First-principles data

formula; symmetry; case; theory; V/N [A^3/atom]; expt.
TiN; -; -; GGA-PBE; 9.6; volume 9.51 Å³/atom (diffraction)
MgZnSe2; No. 115; -; GGA-PBE; 25.2; -
RuOsAl2; No. 123; -; PET-OMAD-S (machine-learned potential); 13.3; -
B1 LaSe; -; -; LDA; 26.9; volume 27.65 Å³/atom (diffraction)
HfZr3N4; P4/mmm; -; GGA-PBEsol; 11.7; -
In4Sb3N; No. 215; -; GGA-PBEsol; 28.8; -
InPd; P-6m2; -; r²SCAN; 18.3; -
rock salt CaS; -; under biaxial strain of +0.8% in the (001) plane; PBE+D3(BJ); 22.7; unstrained CaS (Fm-3m): volume 23.03 Å³/atom (diffraction)